Crystal  Symmetry  System  Method  Remark  Result  experiment
Co1 P1 Se1  No. 198  (001) face, d_slab = 8.3 Å  HSEsol  -  calculated electronic band gap 0.94 eV  -
Ge1 Pd1 S1  No. 29  Tl atom occupying a Ge lattice site, 1-in-8 replacement  PBEsol+DMFT  -  largest long-lived d-shell local moment in the paramagnetic state 0.031 Bohr magnetons; max. d-shell μ_inst 0.867 Bohr magnetons  -
Cd3 S2 Te1  No. 44  (100) face, d_slab = 6.4 Å  r²SCAN  -  ionisation energy 5.88 eV  -
Ag1 Cu1 H1 P1 S4  No. 1  -  r²SCAN  -  E_form -0.28 eV atom⁻¹  -
Ag2 Au6 Ge1  No. 65  (010) face, d_slab = 21.1 Å  HSE  doubtful: it includes the strain energy of another functional's geometry  surface energy per unit area 0.90 J m⁻²  -
In5 Te8 Zn1  No. 5  neutral In monovacancy (site 2 of 4), 28 atoms per supercell, pure elements as reference  HSE  doubtful: it includes the strain energy of another functional's geometry  ΔE_f 0.59 eV  -
O4 Pt1 Ru1  No. 14  -  r²SCAN+SOC  -  density of states within about 0.4 eV of the Fermi energy 0.440 states/eV per atom  -
TiVCrMn  F-43m  -  r²SCAN  -  average volume per atom 12.6 Å³/atom  -
Cd1 Ge1 O3  No. 15  (001) face, d_slab = 7.9 Å  N12-SX  -  ionisation energy 7.53 eV  -
As3 Li4 P1 Sr4  No. 6  -  GGA-PBEsol  doubtful  static dielectric constant ε_0 19.2  -
Pd4BiAs3  Imm2  -  PET-MAD-S 1.6 (machine-learned potential)  without LO-TO splitting  highest phonon wavenumber at q = 0 (without LO–TO splitting) 215 cm⁻¹  -
Sn3AsTe2  C2/m  (001) surface, 6.6 Å film  DFT-LDA  doubtful  workfunction 4.75 eV  -
HfTa2Nb2  R-3m  (0001) surface, 9.5 Å film  r²SCAN  -  density of states within about 0.2 eV of the Fermi energy 1.328 states/eV per atom  -
Sn3O4  P21/c  sheet, 1 layer  DFT-LDA  -  calculated electronic band gap 2.86 eV  Sn3O4 (P21/c): band gap = 2.46 eV (powder, nanostructure, UV-vis diffuse reflectance)
Al3 Pd1 Sc3 Si2  No. 189  -  r²SCAN  -  cell parameter a 6.607 angstrom; lattice parameter c 4.062 angstrom; mass density 4.092 g cm⁻³; average nearest-neighbor distance ⟨d_NN⟩ 2.633 angstrom; smallest interatomic separation 2.553 angstrom  -
Nb7 Rh1  No. 166  neutral Nb monovacancy (site 3 of 3), supercell of 32 atoms, under rhodium-rich conditions  PET-MAD-S 1.6 (machine-learned potential)  -  ΔE_f 2.87 eV  -
Ag1 Au1 Sn1  No. 216  (110) face, d_slab = 9.0 Å  HSE  -  workfunction 4.45 eV  -
Mg1 Ni1 Zr1  No. 189  -  HSE  -  average volume per atom 17.2 Å³/atom  -
Ca1 Lu2 O4  No. 63  Ag atom occupying a Ca lattice site, 1-in-4 replacement  r²SCAN+rVV10  -  net magnetic moment of the simulation cell (spin only) 1 Bohr magnetons; maximum site-projected spin moment 0.355 Bohr magnetons  -
Na1 Rb1 S2 Zn1  No. 15  -  GGA-PBEsol  -  softest optical mode frequency at q = 0 (negative if unstable) 41.91 cm⁻¹  -
double perovskite Sr₂FeMoO₆  No. 87  (100) face, d_slab = 5.5 Å  PBEsol+SOC  -  ionisation energy 3.02 eV  -
Al2 Mg2 Se3 Te2  No. 164  -  HSE06+D3  -  calculated minimum direct band gap 3.007 eV  -
Ge4 Mn1 Ni3 Sr2  No. 21  Fe atom occupying a Ni lattice site (5-fold site), 1-in-9 replacement  r²SCAN  -  cell parameter a 5.977 angstrom; b 5.978 angstrom; lattice parameter c 10.11 angstrom; mean dopant–neighbour distance over the 5 closest atoms 2.501 angstrom; ΔV/V (per-atom volumes) 0.882 %  -
Co5 Ir3  No. 119  -  r²SCAN  -  density of states within about 0.4 eV of the Fermi energy 0.968 states/eV per atom; degree of spin polarisation around E_F -44.17 %; maximum site-projected spin moment 2.075 Bohr magnetons  -
Pd4 S3 Se1  No. 2  -  GGA-PBEsol  -  calculated electronic band gap 0.00 eV  -
Cd2 Hg1 Mg1 Te4  No. 160  (112̄0) face, d_slab = 11.5 Å  HSE  -  surface energy per unit area 0.24 J m⁻²  -
YCuSi  Pmmm  Ge substituting for Si, 1 in 8  r²SCAN  -  density of states within about 0.4 eV of the Fermi energy 0.448 states/eV per atom  -
Rh1 Ti7  No. 71  (100) face, d_slab = 7.7 Å  vdW-DF2  -  density of states within about 0.2 eV of the Fermi energy 1.531 states/eV per atom  -
YTi2Rh2  I4/mmm  (100) surface, 6.3 Å film  r²SCAN+SOC  doubtful: it includes the strain energy of another functional's geometry  surface energy per unit area 1.78 J m⁻²  -
Pd7ZnAs2Te2  I4/mmm  Al substituting for As, 1 in 4  HSE12s  -  density of states within about 0.4 eV of the Fermi energy 0.355 states/eV per atom  -
Co1 Cu1 H6 K2  -  film with its surfaces parallel to the (112̄0) planes, ~11 Å thick, indexed on the ordered crystal's axes  MS1  -  ionisation energy 2.93 eV  -
Y2Pd2Cu3  C2/m  (100) surface, 4.4 Å film  GGA-PBEsol  -  workfunction 3.28 eV  -